| crystal | symmetry | case | measured | theory | remark | result |
|---|---|---|---|---|---|---|
| trigonal CoNi2In2 | #156 | - | - | WC | - | density of states within about 0.2 eV of the Fermi level 1.029 states/eV per atom; spin polarisation near the Fermi level -36.34 %; largest spin moment on one atom 1.016 μB |
| tetragonal TiTaNb | #107 | - | TiTaNb (alloy, Im-3m): electron–phonon coupling constant = 0.91 (by McMillan's formula, from measured Tc and Debye temperature) | DFT (PBEsol) | doubtful | resistivity from phonons at 300 K (in the basal plane) 65.61 μΩ cm; resistivity from phonons at 300 K (along c) 113.0 μΩ cm; electron-phonon coupling constant λ 2.705; electrons' mean free path at 300 K 0.764 nm |
| MgTi2Cu3 | P4/mmm | - | - | DFT-LDA | doubtful: it includes the strain energy of another functional's geometry | formation energy 0.0 eV per atom |
| tetragonal AgIn3As2Se2 | #115 | - | - | DFT-LDA | - | bulk modulus 61 GPa |
| triclinic Pd3Nb2O8 | #2 | - | - | rVV10 | - | mean electron effective mass 1.68 electron masses |
| tetragonal Cu2GaBSe4 | #82 | - | - | DFT (PBEsol) | - | hole mass (harmonic mean over directions) 0.369 m_e; shear modulus (Hill average) 38.93 GPa; Young's modulus (Hill average) 101.1 GPa; elastic constant C11 118.3 GPa; elastic constant C12 65.23 GPa |
| orthorhombic Ag3H2F | #71 | P = 1.5 GPa | - | MACE-MPA-0 (machine-learned potential) | without LO-TO splitting | highest zone-center phonon frequency 743 cm⁻¹ |
| TiNb3B4 | Cm | - | - | HSE06 hybrid DFT | - | longitudinal speed of sound in a polycrystal 8.995 km/s; transverse speed of sound in a polycrystal 5.596 km/s; elastic Debye temperature 824.4 K |